compound; space group; system; functional; remark; result; measured
orthorhombic CaYZrSb3; Imm2; -; DFT-r2SCAN; -; average energy of a set of vacancies 2.40 eV; -
rhombohedral Y3AgSiSe7; R3; -; r2SCAN+rVV10; -; magnetic moment per atom 0.00 μ_B/atom; -
Dy2Ge2O7; Fd-3m; -; DFT-HSE06; 4f levels left out; "computed minimum direct band gap 5.24 eV; computed Eg (with SOC) 5.11 eV"; -
(102) tetragonal ZnBeTe2 surface; I-42d; slab: large; the study of adsorption in HSE06+D4 (starting from r2SCAN's structures); -; CO adsorption energy (HSE06+D4) -0.88 eV; -
triclinic Mn3H13P7O17; P1; -; r2SCAN+U+rVV10; -; bulk elastic modulus 10 GPa; -
CsSr3Nb8O16; P21/m; -; DFT-r2SCAN; -; ΔHf -2.81 eV atom⁻¹; -
(11-2) triclinic CeHf3O8 surface; P-1; -; DFT-r2SCAN; -; ionisation energy 6.88 eV; -
nisbite (NiSb2); -; (110) facet, no spin; DFT-r2SCAN; -; γ_surf 0.78 J m⁻²; -
cubic TiIrGe; F-43m; -; DFT-r2SCAN; -; bulk elastic modulus 175 GPa; -
cubic PtTlBi; F-43m; -; r2SCAN+rVV10; -; magnetic moment per atom 0.00 μ_B/atom; -
(001) orthorhombic CuAl surface; Pmma; -; DFT-r2SCAN; -; vacuum work function 4.35 eV; -
orthorhombic Na2GeO3; Cmc2_1; -; DFT-HSE06; -; "computed minimum direct band gap 5.16 eV; computed Eg (with SOC) 4.92 eV"; -
tetragonal LiY3Sc4Si3Te; P4/nmm; -; DFT-r2SCAN; -; bulk elastic modulus 64 GPa; -
orthorhombic Rb2Si2O5; Ibam; -; DFT-HSE06; -; computed minimum direct band gap 5.95 eV; -
trigonal MgGa4SnTe4I4; P3m1; H in an interstitial position (H_i); r2SCAN+rVV10, against HSE06's band edges; -; "donor ionization energy ΔED from the conduction band edge 1.00 eV; acceptor energy level EA measured from the top of the valence band 0.30 eV; depth ΔE of the deepest defect level from the closer of Ec and Ev 0.30 eV; H⁺ interstitial formation energy at the top of the valence band (chemical potential from H2 gas) 1.22 eV"; -
orthorhombic Y2Mo3O12; Pbcn; -; DFT-r2SCAN; -; average volume per atom 20.9 Å³/atom; Y2Mo3O12 (P-421m): volume 16.54 Å³/atom (293 K, diffraction)
rhombohedral Co10Ni3Si30; R-3m; -; DFT-r2SCAN; -; average volume per atom 13.1 Å³/atom; -
cubic Ba2BiScO6; Fm-3m; -; DFT-HSE06; -; computed bandgap energy 3.52 eV; -
orthorhombic Cu2SiS3; Cmc2_1; -; DFT-HSE06; -; computed minimum direct band gap 1.09 eV; Cu2SiS3 (Cc): band gap 2.56 eV (powder)
Li2PbTeO6; Pnn2; -; DFT-HSE06; -; "computed minimum direct band gap 2.71 eV; computed Eg (with SOC) 2.70 eV"; -
(10-14) rhombohedral Pb3HgRu4O14 surface; R-3m; -; DFT-r2SCAN; -; γ_surf 1.07 J m⁻²; -
LaThNiCuSi2; P3m1; -; DFT-r2SCAN; -; magnetic moment per atom 0.00 μ_B/atom; -
(211) cubic Ta2C3 surface; I-43d; -; DFT-r2SCAN; perhaps lowered by a distortion; γ_surf 1.05 J m⁻²; -
monoclinic Lu3HfV4O12; P2_1/m; -; r2SCAN+U; the magnetic order is undecided; magnetic moment per atom 0.25 μ_B/atom; -
(221) orthorhombic Y4RhSe3 surface; Cmcm; -; DFT-r2SCAN; -; γ_surf 0.84 J m⁻²; -
rhombohedral Ba3Sc8In3S16; R-3m; -; r2SCAN+rVV10; -; magnetic moment per atom 0.00 μ_B/atom; -
tetragonal Zn3OF4; P-4m2; -; r2SCAN+rVV10; -; average volume per atom 14.2 Å³/atom; -
Nb3WOs; R-3m; (11-20) surface; DFT-r2SCAN; -; γ_surf 2.87 J m⁻²; -
ErMo15C8; P1; -; DFT-r2SCAN; -; "crystallographic density Dx 9.24 g/cm3; energy relative to the most stable decomposition products 44 meV atom⁻¹; total DOS at the Fermi energy 0.51 per eV per atom"; -
zinc-blende BP; -; -; G0W0 with the Wannier-Mott model (from r2SCAN); estimated for the indirect exciton, with the direct one at 4.49 eV, and with the binding by the Wannier-Mott model; computed Eg^opt (G0W0+BSE) 2.12 eV; band gap 2.0 eV (300 K)
(001) tetragonal TaMo7Ge8Si8 surface; P4mm; -; DFT-r2SCAN; -; γ_surf 1.48 J m⁻²; -
FeReO5; Cc; -; r2SCAN+U+rVV10; -; average volume per atom 14.9 Å³/atom; -